## Ag2HgSnS2Se2 (Cm)
PET-OMat-S (machine-learned potential) results
VRH shear modulus G: 14.52 GPa
E_VRH: 39.38 GPa
max. Γ phonon freq. (computed cell): 299.2 cm-1
ΔE relative to the Fmm2 configuration: -0.562 meV per atom
Poisson's ratio (Voigt–Reuss–Hill average): 0.356
polycrystalline longitudinal sound velocity: 3.350 km/s

## Cl (Pbca)
HSE06+D3 results
computed Eg (direct): 4.129 eV
harmonic mean of the directional hole effective masses: 3.955 m_e

## Zn3Se2S (Pm)
DFT (r2SCAN) results
D_calc: 4.939 g cm⁻³
average distance from each atom to its closest neighbor: 2.383 Å
cell parameter a: 6.816 Å
lattice constant b: 3.937 Å
lattice parameter c: 9.940 Å
β (conventional cell): 103.2 degrees

## CdGeMg2O4 (Pmm2)
r²SCAN+rVV10 results
computed Eg (direct): 1.432 eV

## CrFe5Pd2 (I4/mmm)
DFT (PBEsol) results
remark: doubtful
E_f: 0.05 eV atom⁻¹

## Li2HfSSe2 (C2/m)
hybrid DFT (HSE06) results
computed Eg (direct): 1.637 eV
median optical transition energy E_med: 5.911 eV

## ordered CdS0.8Se0.2 (I4/m), uniaxially strained by -1% along [001]
mBJ results
computed energy gap: 1.39 eV

## AlAsO4 (C2221), (001)-plane biaxial strain: -1%
hybrid DFT (HSE06) results
volume per atom: 15.8 Å³/atom
measured: unstrained AlAsO4 (P3121): volume 13.68 Å³/atom (diffraction)

## La3Au3Al4Ga2 (Cm), strained +1.8% in shear between [001] and [010]
DFT (r2SCAN) results
average distance from each atom to its closest neighbor: 2.734 Å
minimum distance from Al to its nearest neighbors: 2.571 Å
distance from aluminum to the furthest atom in its first coordination sphere: 2.881 Å

## Na2I3BrF2 (I4mm)
DFT (r2SCAN) results
volume per atom: 29.0 Å³/atom

## Mg3Hg4Se2Te5 (R3m), -0.8% uniaxial strain along [0001]
BEEF-vdW results
energy relative to the unstrained structure: 0.310 meV per atom
σ (uniaxial, tension positive): -0.359 GPa

## U2Co3Si (P63/mmc), (0001)-plane biaxial strain: +3.6%
HSEsol results
computed energy gap: 0.00 eV

## Fe3AlInSi3 (P-1)
evGW0@r²SCAN results
computed energy gap: 0.84 eV

## ordered Sr0.5Ca0.5PdAl2Si (C2), (100)-plane biaxial strain: +2.4%
DFT (r2SCAN) results
D(E) averaged from about 0.2 eV below to about 0.2 eV above EF: 0.261 states/eV per atom
half-trace of the in-plane stress tensor (compression negative): 3.342 GPa

## La2CoPtO6 (P21/c), without spin polarization
DFT (r2SCAN) results
remark: doubtful: it includes the strain energy of another functional's geometry
E − E(FM start): 902.0 meV per Co atom

## ordered Hf2Fe2CoRhAl0.5In1.5 (Fmm2)
hybrid DFT (HSE06) results
remark: doubtful
computed Eg (direct): 0.627 eV

## CoMoAs2 (P63/mmc)
DFT (r2SCAN) results
K0: 185 GPa

## ordered AgInSe1.25S0.75 (P1), (001)-plane biaxial strain: -1%
DFT (r2SCAN) results
energy relative to the unstrained structure: 1.123 meV per atom
half-trace of the in-plane stress tensor (compression negative): -0.643 GPa

## BaAgNaSe2 (Cmme)
DFT (PBEsol) results
volume per atom: 25.9 Å³/atom

## Re5Ag3 (Cmm2)
DFT (PBEsol) results
E_f: 0.46 eV atom⁻¹

## Mn4Fe2PbAs (P-4m2)
DFT (PBEsol) results
remark: doubtful
net spin moment: 0.63 Bohr magnetons per atom

## C6F4Br2 (P21/c)
rVV10 results
volume per atom: 15.7 Å³/atom

## Na2HgMnCl6 (R3), spins antiparallel between neighbouring (10-10) planes
hybrid DFT (HSE06) results
max. atomic spin moment ms: 4.559 Bohr magnetons

## beta-Nb2C (P-31m), under 3 GPa pressure
DFT (PBEsol) results
D(E) averaged from about 0.2 eV below to about 0.2 eV above EF: 0.434 states/eV per atom

## Zr5TaGe4 (P4/m), +1% biaxial strain in the (001) plane
DFT (PBEsol) results
energy relative to the unstrained structure: 2.518 meV per atom
half-trace of the in-plane stress tensor (compression negative): 2.350 GPa

## La2Zn5Ga3 (P-4m2)
SOGGA results
volume per atom: 18.7 Å³/atom

## TaIr2 (Fd-3m)
revTPSS results
D(E) averaged from about 0.2 eV below to about 0.2 eV above EF: 1.180 states/eV per atom

## InCoF6 (R-3)
DFT (PBEsol) results
net spin moment: 0.50 Bohr magnetons per atom

## Rb5RhSeO2 (P4/mmm)
DFT (PBEsol) results
remark: doubtful
effective mass of electrons: 3.89 m_e

## C28H22O2S4 (P21/c), at 1.5 GPa
DFT (LDA) results
effective mass of electrons: 1.93 m_e

## TlPbI3 (Cmcm), (001)-plane biaxial strain: +2.4%
DFT (r2SCAN) results
distance from lead to the furthest atom in its first coordination sphere: 3.281 Å
perpendicular strain ε⊥ along the (001) normal: -1.777 %

## LiBiO2 (P4/nmm)
rev-vdW-DF2 results
volume per atom: 14.0 Å³/atom
measured: LiBiO2 (Ibam): volume 14.51 Å³/atom (diffraction)